[DFT-LDA] HfPtSi₂(010) surface in Pmc2₁, #26, film thickness 20.4 Å: work function = 3.68 eV
[GGA-PBE] Rh₂Cu₃Al₅(010) surface in Cm, #8, film thickness 6.1 Å: work function = 4.54 eV
[GGA-PBEsol] hexagonal close-packed yttrium(112̄0) surface, film thickness 9.0 Å: work function = 3.04 eV [experiment: Y (P63/mmc): work function 3.1 eV (photoelectric measurement)]
[optB86b-vdW] ReMoS₂Se₂ in C2/m, #12, atomically thin sheet, 2-layer-thick film: work function = 4.69 eV
[GGA-PBE] AuAg(112̄0) surface in R3̄m, #166, film thickness 7.3 Å: work function = 4.55 eV
[GGA-PBEsol] TiRuNiAl(110) surface in P4mm, #99, film thickness 8.7 Å: work function = 4.58 eV
[PBE+D3] hcp Cd in P63/mmc, (10-10) surface, 7.6 Å film: work function = 3.91 eV [experiment: Cd (P63/mmc): work function 4.04 eV (mean of literature values)]
[r2SCAN meta-GGA] tellurium (Te) in Pm3̄m, #221, (001) surface, film thickness 19.2 Å: work function = 4.79 eV [experiment: Te (phase not stated): work function 4.95 eV (listed as electronic, not thermal, work function)]
[PBE+D3(BJ)] CuNi₂I₆ in C2/m, #12, atomically thin sheet, thickness 1 layer (remark: not the ground state): work function = 5.26 eV
[PBE+D3(BJ)] 1T-TiSe2 in P-3m1, sheet, 3 layers: work function = 5.34 eV
[GGA-PBEsol] FeCoO2 in P4/mmm, (110) surface, 8.5 Å film (remark: not the ground state): work function = 4.20 eV
[GGA-PBEsol] V₃GeN(110) surface in Cmcm, #63, film thickness 8.6 Å: work function = 3.86 eV
[GGA-PBE] NiAl₂(112̄0) surface in P3̄m1, #164, film thickness 7.0 Å: work function = 4.25 eV
[GGA-PBE] CoNiSi₂(010) surface in Pmc2₁, #26, film thickness 17.5 Å: work function = 4.17 eV
[PW91] AgCu2Sn in Pmmn, (100) surface, 8.8 Å film: work function = 4.49 eV
[DFT-LDA] AlB2-type titanium diboride(112̄0) surface, film thickness 9.1 Å: work function = 4.69 eV [experiment: TiB2 (P6/mmm): work function 3.95 eV (probably effective work function, thermionic emission)]
[GGA-PBE] Fe2NiO3 in I4/mmm, (001) surface, 6.5 Å film: work function = 3.85 eV
[PW91] hexagonal close-packed rhenium(101̄1) surface, film thickness 10.5 Å: work function = 5.00 eV [experiment: work function 5.25 eV ((10-11) face, clean, annealed below 800 K, first of two surface structures; flat facet may raise measured value, probe-hole field emission)]
[GGA-PBE] molybdenum diselenide (MoSe₂), substitutional Ta on the Mo site in a sheet, biaxial ε∥ = +0.5%, doping level 1 in 12: work function = 5.31 eV
[r2SCAN meta-GGA] TiSiGe in P2/c, (001) surface, 12.0 Å film: work function = 4.75 eV
[rev-vdW-DF2] HfSnS2Se2 in Pm, sheet, 2 layers (remark: doubtful): work function = 6.27 eV
[rev-vdW-DF2] NiAs2, (001) film, about 9 Å thick, with Pd for the outermost Ni: work function = 5.01 eV
[GGA-PBE] TiTaRu2 in Fm-3m, (110) surface, 8.8 Å film: work function = 4.53 eV
[PBE+D3] K₂CuAs(010) surface in Cmcm, #63, film thickness 11.4 Å: work function = 1.78 eV
[GGA-PBEsol] MnP-type palladium monogermanide(010) surface, film thickness 3.6 Å: work function = 4.81 eV
[GGA-PBE] RuPdNiSi6 in I4mm, (100) surface, 3.9 Å film: work function = 4.42 eV
[GGA-PBE] TiWN(112̄0) surface in P3m1, #156, film thickness 4.5 Å: work function = 3.37 eV
[PW91] PdSn, thin (100)-oriented layer, ~9 Å thick, outermost Sn replaced by Si: work function = 4.72 eV
[DFT-LDA] Fe2AsCl in P4mm, sheet, 1 layer (remark: doubtful): work function = 4.90 eV
[GGA-PBEsol] beta-Ag2Te in P21/c, (001) surface, 3.8 Å film (remark: doubtful): work function = 3.79 eV
[GGA-PBE] IrCoSi₂(001) surface in P2₁, #4, film thickness 13.7 Å: work function = 4.64 eV
[GGA-PBEsol] AlB₂P₂As(112̄0) surface in P3m1, #156, film thickness 5.0 Å: work function = 5.30 eV